DFT (LDA) run on MgCo2 (space group Fd-3m, no. 227), parallel magnetic moments finished: density of states N(E) averaged over approximately E_F ± 0.2 eV = 1.275 states/eV per atom, degree of spin polarisation around E_F = -63.87 %, highest spin moment of any atom = 1.445 μB
GFN1-xTB (tight binding) run on B4P2AsSb (space group P3m1) finished: bulk modulus B = 151 GPa
PET-OMAD-S (machine-learned potential) run on ZrTi5AlP2 (space group Amm2) finished: E_form = -0.71 eV/atom
DFT-PBEsol run on Cd7S2Se2Te3 (space group R3m, no. 160) finished: atomic volume = 29.7 Å³ per atom
MACE-MPA-0 (machine-learned potential) run on Ti4MoCN2 (space group P-6m2, no. 187) (remark: without LO-TO splitting) finished: highest phonon wavenumber at q = 0 (without LO–TO splitting) = 560 cm-1
DFT-PBEsol run on Ba2PtNiO6 (space group Fm-3m) finished: E_form = -1.50 eV/atom
PET-OMat-S (machine-learned potential) run on Hf4NbMoN6 (space group Amm2, no. 38) finished: E_form = -1.42 eV/atom
SOGGA run on MgZr3Ir2NiIn2 (space group Amm2, no. 38) finished: density of states N(E) averaged over approximately E_F ± 0.2 eV = 0.619 states/eV per atom
hybrid DFT (HSE06) run on CdZn3O4 (space group R-3m, no. 166), biaxial ε_∥ = -2%, (0001) plane finished: calculated band gap = 1.96 eV; vs measured: CdZn3O4 (alloy, P63mc): band gap = 2.46 eV (film, near-band-edge luminescence)
DFT-PBEsol run on CoNi2Pd (space group P4/mmm), -2% biaxial strain in the (001) plane finished: density of states N(E) averaged over approximately E_F ± 0.2 eV = 1.045 states/eV per atom, Fermi velocity averaged over the Fermi surface = 3.338 10⁵ m/s, degree of spin polarisation around E_F = -63.46 %, highest spin moment of any atom = 1.740 μB, MAE (positive for easy axis) = -0.030 meV atom⁻¹, magneto-crystalline anisotropy energy (MAE) per volume (positive values favour an easy axis) = -0.419 MJ/m³
hybrid DFT (HSE06) run on CsNaZnS2 (space group C2/c) finished: calculated band gap = 3.54 eV
DFT (r2SCAN) run on WCr10 (space group C2/m, no. 12), biaxially strained by +1% in the (010) plane, cell otherwise fixed finished: density of states N(E) averaged over approximately E_F ± 0.4 eV = 0.673 states/eV per atom, strain energy per atom = 5.003 meV atom⁻¹, average in-plane stress (tensile positive) = 6.562 GPa